PET-OMat (a learned potential that was trained on PBE), at its own relaxed structure and not DFT's run on Fe2VSn [Fm-3m] finished: V/N = 13.4 Å³ per atom; vs experimental value: volume = 13.23 Å³/atom (diffraction)
r2SCAN meta-GGA run on AsRb3S11Ta2 [Cc, no. 9] finished: enthalpy of formation = -1.00 eV/atom
r2SCAN meta-GGA run on ZrSiO4 [I41/amd], on the r2SCAN+rVV10 structure (remark: of the electrons alone, at long wavelengths) finished: refractive index n = 1.97, refractive index anisotropy (Δn) = 0.0493; vs experimental value: refractive index = 1.95 (zircon, at 589 nm), size of the birefringence = 0.058 (zircon, single crystal, at 589 nm)
optB86b-vdW run on Lu [P63/mmc, no. 194] finished: a = 3.461 Å, cell length c = 5.377 Å; vs experimental value: a = 3.5, c = 5.55 Å (hcp, 298 K)